r²SCAN run on SrPbLa2Ni2Ru2O12 in P-1 (remark: the magnetic order is undecided) finished: maximum local magnetic moment = 1.63 μB, saturation magnetization = 0.00 T, energy of the lowest non-ferromagnetic order relative to the ferromagnetic state = -22.5 meV per magnetic atom
r²SCAN run on FeB₃ in P2₁/m, monoclinic finished: net spin moment = 0.00 μ_B/atom
PBEsol against the same mixture relaxed again run on AlSi₄C₄N in P3m1, trigonal, compare: mixture finished: energy above the competing phase assemblage at the GGA-PBEsol level = 23 meV/atom
r²SCAN run on cubic gallium phosphide finished: volume per atom = 20.3 Å³ per atom [experimental value: volume = 20.24 Å³/atom (diffraction)]